| Formula | Symmetry | Case | Theory | Remark | Result | experiment |
|---|---|---|---|---|---|---|
| Hg₂S₄SeZn₃ | R3m | - | PET-MAD-S 1.6 (machine-learned potential) | - | polycrystalline shear modulus in the Voigt-Reuss-Hill approximation 22.78 GPa; polycrystalline Young's modulus (Hill) 60.97 GPa; elastic stiffness coefficient c11 88.52 GPa; elastic stiffness coefficient c12 46.57 GPa; elastic stiffness coefficient c13 43.25 GPa; elastic stiffness coefficient c33 126.8 GPa | - |
| AsIn₃P₂ | Imm2 | - | PET-MAD-S 1.6 (machine-learned potential) | - | polycrystalline shear modulus in the Voigt-Reuss-Hill approximation 27.79 GPa; polycrystalline Young's modulus (Hill) 72.47 GPa; VRH Poisson's ratio 0.304; empirically estimated Vickers hardness 4.196 GPa; polycrystalline P-wave velocity 4.439 km s⁻¹; transverse elastic wave velocity in the polycrystal 2.355 km s⁻¹ | - |
| CSiTa₂ | Pmm2 | - | PET-MAD-S 1.6 (machine-learned potential) | - | polycrystalline shear modulus in the Voigt-Reuss-Hill approximation 83.19 GPa; polycrystalline Young's modulus (Hill) 219.9 GPa; VRH Poisson's ratio 0.322; polycrystalline P-wave velocity 5.200 km s⁻¹; transverse elastic wave velocity in the polycrystal 2.665 km s⁻¹; Debye temperature from elastic constants 366.6 K | - |
| Nb₃O₈W | Cmmm | - | PET-OMat-S (machine-learned potential) | - | polycrystalline shear modulus in the Voigt-Reuss-Hill approximation 91.20 GPa; polycrystalline Young's modulus (Hill) 240.0 GPa; VRH Poisson's ratio 0.316; polycrystalline P-wave velocity 7.167 km s⁻¹; transverse elastic wave velocity in the polycrystal 3.717 km s⁻¹; Debye temperature from elastic constants 535.4 K | - |
| Au | Fm-3m | - | PET-OMat-S (machine-learned potential) | - | polycrystalline shear modulus in the Voigt-Reuss-Hill approximation 2.76 GPa; polycrystalline Young's modulus (Hill) 8.22 GPa; elastic stiffness coefficient c11 132.7 GPa; elastic stiffness coefficient c12 130.8 GPa; elastic stiffness coefficient c44 5.35 GPa; VRH Poisson's ratio 0.490 | shear modulus = 27 GPa (polycrystal, pure, annealed), Young's modulus = 80 GPa (fcc, 293 K), C11 = 192.5 GPa (single crystal), C12 = 157 GPa (fcc), C44 = 42 GPa (fcc, 298 K), Poisson's ratio = 0.42 (hard drawn) |
| TaRuNiCo | Pmmm | - | PET-OMat-S (machine-learned potential) | - | polycrystalline shear modulus in the Voigt-Reuss-Hill approximation 114.0 GPa; polycrystalline Young's modulus (Hill) 293.3 GPa; VRH Poisson's ratio 0.287; polycrystalline P-wave velocity 5.489 km s⁻¹; transverse elastic wave velocity in the polycrystal 3.001 km s⁻¹; Debye temperature from elastic constants 422.5 K | - |
| INaSiSr₂ | P4mm | - | PBEsol | - | polycrystalline shear modulus in the Voigt-Reuss-Hill approximation 6.82 GPa; polycrystalline Young's modulus (Hill) 17.58 GPa; elastic stiffness coefficient c11 40.26 GPa; elastic stiffness coefficient c12 9.10 GPa; elastic stiffness coefficient c13 1.48 GPa; elastic stiffness coefficient c33 25.66 GPa | - |
| Ga2NP | Pmc21 | - | PET-MAD-S 1.6 (machine-learned potential) | - | polycrystalline shear modulus in the Voigt-Reuss-Hill approximation 69.26 GPa; polycrystalline Young's modulus (Hill) 174.0 GPa; VRH Poisson's ratio 0.256; empirically estimated Vickers hardness 10.46 GPa; polycrystalline P-wave velocity 6.515 km s⁻¹; transverse elastic wave velocity in the polycrystal 3.730 km s⁻¹ | - |
| AgCd₂H₃O | P4/mmm | - | MACE-MPA-0 (machine-learned potential) | - | polycrystalline shear modulus in the Voigt-Reuss-Hill approximation 16.52 GPa; polycrystalline Young's modulus (Hill) 46.12 GPa; elastic stiffness coefficient c11 109.8 GPa; elastic stiffness coefficient c12 67.09 GPa; elastic stiffness coefficient c13 61.02 GPa; elastic stiffness coefficient c33 81.53 GPa | - |
| AlN₆Sc₅ | C2/m | - | PBEsol | - | polycrystalline shear modulus in the Voigt-Reuss-Hill approximation 160.5 GPa; polycrystalline Young's modulus (Hill) 386.4 GPa; VRH Poisson's ratio 0.203; polycrystalline P-wave velocity 9.966 km s⁻¹; transverse elastic wave velocity in the polycrystal 6.082 km s⁻¹; Debye temperature from elastic constants 907.3 K | - |
| Nb4CN3 | Pm-3m | - | SevenNet-l3i5 (machine-learned potential) | - | polycrystalline shear modulus in the Voigt-Reuss-Hill approximation 87.73 GPa; polycrystalline Young's modulus (Hill) 239.1 GPa; elastic stiffness coefficient c11 544.3 GPa; elastic stiffness coefficient c12 163.3 GPa; elastic stiffness coefficient c44 49.09 GPa; VRH Poisson's ratio 0.363 | - |
| AsGa₃P₂ | Imm2 | on the lattice of In3P2As | GFN1-xTB (tight binding) | - | polycrystalline shear modulus in the Voigt-Reuss-Hill approximation 26.24 GPa; polycrystalline Young's modulus (Hill) 59.95 GPa; VRH Poisson's ratio 0.142; polycrystalline P-wave velocity 4.213 km s⁻¹; transverse elastic wave velocity in the polycrystal 2.721 km s⁻¹; Debye temperature from elastic constants 296.3 K | - |
| gamma-silicon nitride | Fd3̄m | - | PET-MAD-S 1.6+D3(BJ) (machine-learned potential) | - | polycrystalline shear modulus in the Voigt-Reuss-Hill approximation 262.6 GPa; polycrystalline Young's modulus (Hill) 608.2 GPa; elastic stiffness coefficient c11 538.5 GPa; elastic stiffness coefficient c12 175.8 GPa; elastic stiffness coefficient c44 336.4 GPa; VRH Poisson's ratio 0.158 | shear modulus = 148 GPa (γ, spinel, nanoindentation), Young's modulus = 583.8 GPa (cubic spinel (gamma), ceramic, Brillouin scattering), Poisson's ratio = 0.28 (γ, 298 K) |
| sulvanite-type Cu3TaS4 | P-43m | - | r²SCAN+rVV10 | - | polycrystalline shear modulus in the Voigt-Reuss-Hill approximation 28.16 GPa; polycrystalline Young's modulus (Hill) 70.10 GPa; elastic stiffness coefficient c11 104.0 GPa; elastic stiffness coefficient c12 16.59 GPa; elastic stiffness coefficient c44 20.83 GPa | - |
| Sc5PtSb3 | P63/mcm | - | MACE-MPA-0 (machine-learned potential) | - | polycrystalline shear modulus in the Voigt-Reuss-Hill approximation 39.96 GPa; polycrystalline Young's modulus (Hill) 101.4 GPa; elastic stiffness coefficient c11 143.8 GPa; elastic stiffness coefficient c12 61.20 GPa; elastic stiffness coefficient c13 41.04 GPa; elastic stiffness coefficient c33 99.72 GPa | - |
| Ge₂NiPd | Pmn2₁ | - | MACE-MPA-0 (machine-learned potential) | - | polycrystalline shear modulus in the Voigt-Reuss-Hill approximation 44.27 GPa; polycrystalline Young's modulus (Hill) 118.2 GPa | - |
| AlN₃ScY | P3m1 | - | PBEsol | - | polycrystalline shear modulus in the Voigt-Reuss-Hill approximation 122.5 GPa; polycrystalline Young's modulus (Hill) 305.9 GPa; elastic stiffness coefficient c11 371.8 GPa; elastic stiffness coefficient c12 131.6 GPa; elastic stiffness coefficient c13 97.83 GPa | - |
| wurtzite gallium nitride | - | on the lattice of AlN | LDA | - | polycrystalline shear modulus in the Voigt-Reuss-Hill approximation 108.6 GPa; polycrystalline Young's modulus (Hill) 290.7 GPa; elastic stiffness coefficient c11 456.8 GPa; elastic stiffness coefficient c12 241.3 GPa; elastic stiffness coefficient c13 202.5 GPa | unstrained GaN (P63mc): shear modulus = 118 GPa, Young's modulus = 294 GPa, C11 = 390 GPa (298 K), C12 = 145 GPa (single crystal, 300 K); unstrained GaN (wurtzite, P63mc): C13 = 106 GPa (single crystal, bulk) |
| LaLuNb₂O₈ | C2 | - | MACE-MPA-0+D3(BJ) (machine-learned potential) | - | polycrystalline shear modulus in the Voigt-Reuss-Hill approximation 57.21 GPa; polycrystalline Young's modulus (Hill) 150.7 GPa | - |
| Au₄Ga₆Rb | P6̄m2 | - | PET-OMat-S (machine-learned potential) | - | polycrystalline shear modulus in the Voigt-Reuss-Hill approximation 22.45 GPa; polycrystalline Young's modulus (Hill) 60.03 GPa; elastic stiffness coefficient c11 92.41 GPa; elastic stiffness coefficient c12 47.32 GPa; elastic stiffness coefficient c13 49.85 GPa; elastic stiffness coefficient c33 75.75 GPa | - |
| MoN₂W | P6₃/mmc | - | MACE-MPA-0 (machine-learned potential) | - | polycrystalline shear modulus in the Voigt-Reuss-Hill approximation 228.7 GPa; polycrystalline Young's modulus (Hill) 589.2 GPa; elastic stiffness coefficient c11 749.7 GPa; elastic stiffness coefficient c12 353.6 GPa; elastic stiffness coefficient c13 252.4 GPa; elastic stiffness coefficient c33 959.8 GPa | - |
| Fe₃Ni₂Pt | C2/m | - | EAM (force field) | - | polycrystalline shear modulus in the Voigt-Reuss-Hill approximation 46.31 GPa; polycrystalline Young's modulus (Hill) 126.8 GPa | - |
| InGa2AlO6 | R3 | - | SevenNet-0 (machine-learned potential) | - | polycrystalline shear modulus in the Voigt-Reuss-Hill approximation 72.79 GPa; polycrystalline Young's modulus (Hill) 192.7 GPa; elastic stiffness coefficient c11 318.2 GPa; elastic stiffness coefficient c12 155.2 GPa; elastic stiffness coefficient c13 108.4 GPa; elastic stiffness coefficient c33 275.1 GPa | - |
| FeMnNi₅Pt | Immm | - | SevenNet-0 (machine-learned potential) | - | polycrystalline shear modulus in the Voigt-Reuss-Hill approximation 56.21 GPa; polycrystalline Young's modulus (Hill) 151.7 GPa; VRH Poisson's ratio 0.350; polycrystalline P-wave velocity 4.818 km s⁻¹; transverse elastic wave velocity in the polycrystal 2.317 km s⁻¹; Debye temperature from elastic constants 339.9 K | - |
| AsIn₂Sb | P4̄m2 | - | PBEsol | doubtful | polycrystalline shear modulus in the Voigt-Reuss-Hill approximation 20.81 GPa; polycrystalline Young's modulus (Hill) 54.57 GPa; elastic stiffness coefficient c11 77.89 GPa; elastic stiffness coefficient c12 29.08 GPa; elastic stiffness coefficient c13 37.91 GPa; elastic stiffness coefficient c33 68.05 GPa | - |
| bcc iron | - | - | MEAM (force field) | - | polycrystalline shear modulus in the Voigt-Reuss-Hill approximation 86.20 GPa; polycrystalline Young's modulus (Hill) 221.9 GPa; elastic stiffness coefficient c11 242.3 GPa; elastic stiffness coefficient c12 139.0 GPa; elastic stiffness coefficient c44 121.5 GPa | shear modulus = 81.6 GPa (bcc), Young's modulus = 211 GPa (bcc), C11 = 233 GPa (α, single crystal), C12 = 146 GPa (α, 298 K), C44 = 116 GPa (α, 298 K) |
| GeSn | P6₃mc | - | GFN1-xTB (tight binding) | - | polycrystalline shear modulus in the Voigt-Reuss-Hill approximation 23.21 GPa; polycrystalline Young's modulus (Hill) 62.21 GPa; elastic stiffness coefficient c11 97.83 GPa; elastic stiffness coefficient c12 51.17 GPa; elastic stiffness coefficient c13 43.65 GPa; elastic stiffness coefficient c33 112.8 GPa | - |
| spinel zinc gallate | Fd3̄m | - | PBE | - | polycrystalline shear modulus in the Voigt-Reuss-Hill approximation 77.11 GPa; polycrystalline Young's modulus (Hill) 200.7 GPa; elastic stiffness coefficient c11 232.5 GPa; elastic stiffness coefficient c12 136.0 GPa; elastic stiffness coefficient c44 105.5 GPa | Young's modulus = 227 GPa (polycrystal) |
| Fe₃Mn₂Ni₃ | Pmm2 | - | PET-OMat-S (machine-learned potential) | - | polycrystalline shear modulus in the Voigt-Reuss-Hill approximation 85.24 GPa; polycrystalline Young's modulus (Hill) 199.9 GPa; VRH Poisson's ratio 0.172; polycrystalline P-wave velocity 5.033 km s⁻¹; transverse elastic wave velocity in the polycrystal 3.167 km s⁻¹; Debye temperature from elastic constants 465.6 K | - |
| ScHfC2 | R-3m | - | SevenNet-0 (machine-learned potential) | - | polycrystalline shear modulus in the Voigt-Reuss-Hill approximation 124.7 GPa; polycrystalline Young's modulus (Hill) 313.7 GPa; elastic stiffness coefficient c11 380.8 GPa; elastic stiffness coefficient c12 130.1 GPa; elastic stiffness coefficient c13 141.7 GPa; elastic stiffness coefficient c33 356.1 GPa | - |
| rutile tin dioxide | - | started as Imma | PBE | - | polycrystalline shear modulus in the Voigt-Reuss-Hill approximation 84.32 GPa; polycrystalline Young's modulus (Hill) 217.4 GPa; elastic stiffness coefficient c11 209.6 GPa; elastic stiffness coefficient c12 140.4 GPa; elastic stiffness coefficient c13 128.0 GPa; elastic stiffness coefficient c33 376.6 GPa | shear modulus = 101.8 GPa (cassiterite (rutile structure), 298 K, isotropic average), Young's modulus = 263 GPa (298 K), C11 = 261.7 GPa (single crystal), C12 = 177.2 GPa (cassiterite (rutile structure), 298 K), C13 = 155.5 GPa (single crystal), C33 = 449.6 GPa (cassiterite (rutile structure), 298 K) |
| HfO₈V₃ | C2/m | - | PET-OMat-S (machine-learned potential) | - | polycrystalline shear modulus in the Voigt-Reuss-Hill approximation 107.6 GPa; polycrystalline Young's modulus (Hill) 277.4 GPa; VRH Poisson's ratio 0.289; polycrystalline P-wave velocity 7.884 km s⁻¹; transverse elastic wave velocity in the polycrystal 4.296 km s⁻¹; Debye temperature from elastic constants 643.5 K | - |